First-principles data

Experiment gives VSe (P63/mmc) a volume of 16.59 Å³/atom (diffraction). Calculations on VSe (P63/mmc) with PBEsol (remark: not the ground state) yield a V/N of 16.6 Å³/atom.

With r2SCAN, we obtain for Co2GaNi (#123) (parallel spins) a V/N of 11.4 Å³/atom.

With HSE06, we obtain for Al4RhScSn (#123) (biaxially strained by -1% in the (100) plane) a N(E) within ~0.2 eV of E_F of 0.252 states/eV per atom, an elastic strain energy of 2.528 meV/atom and an average in-plane stress (σ_xx + σ_yy)/2 (tensile > 0) of -2.334 GPa.

With LDA, we obtain for 1T-vanadium disulfide (#164) an elastic stiffness c13 of 25.57 GPa, an elastic stiffness c33 of 68.44 GPa, an elastic stiffness c44 of 33.13 GPa and a VRH Poisson's ratio of 0.193.

With PET-OMat-S (machine-learned potential), we obtain for Cl5K3Mn (#140) a lowest optical-branch frequency at the BZ center (negative for an imaginary mode) of -33.08 cm⁻¹.

Calculations on ordered GeSe0.5S1.5 (#26) with HSE06 (remark: doubtful) yield a calculated E_g of 0.26 eV.

Calculations on GaRhU (#189) with PBEsol yield a N(E) within ~0.2 eV of E_F of 1.639 states/eV per atom, a spin polarization near E_F of 51.64 % and a largest on-site spin moment of 1.531 Bohr magnetons.

Calculations on ordered Cs0.5Na2Li0.5Bi (#156) with r2SCAN yield an a of 5.385 Å, a c of 11.35 Å, a density of 3.785 g/cc and a nearest-neighbor distance averaged over all atoms of 3.184 Å.

With RPA@r²SCAN, we obtain for BiNi3 (#139) a formation energy per atom of 0.15 eV/atom.

With PBEsol, we obtain for AuPd2Sn (#123) an elastic stiffness c13 of 154.9 GPa, an elastic stiffness c33 of 194.8 GPa, an elastic stiffness c44 of 53.23 GPa, a VRH Poisson's ratio of 0.396, a polycrystalline longitudinal elastic wave velocity v_l of 4.021 km s⁻¹ and a transverse sound velocity v_t of the polycrystalline aggregate of 1.666 km s⁻¹.

With MACE-MPA-0 (machine-learned potential), we obtain for Ta7Pd6 (R-3m) (on the lattice of Ta7Ni6) a B_0 of 355 GPa.

Calculations on CoFeGa (#194) with PBEsol+DMFT yield a maximum dynamically screened moment of a d shell in the paramagnetic state of 2.056 Bohr magnetons and a largest instantaneous d-electron local moment of 2.443 Bohr magnetons.

Calculations on BaRh2S6 (P-31m) with HSE06 yield a V/N of 20.7 Å³/atom.

Measurements on Ag3As2K3 (R-3m) find a volume of 27.64 Å³/atom (diffraction). With PET-OMat-S (machine-learned potential), we obtain for Ag3As2K3 (#166) a V/N of 29.0 Å³/atom.

Calculations on CuNbS3 (#148) with r²SCAN0 yield a calculated direct band gap of 1.790 eV and a median optical excitation energy of 3.003 eV.

Calculations on Ba2CuFO2 (#166) with PBEsol yield a static ε_r of 12.6.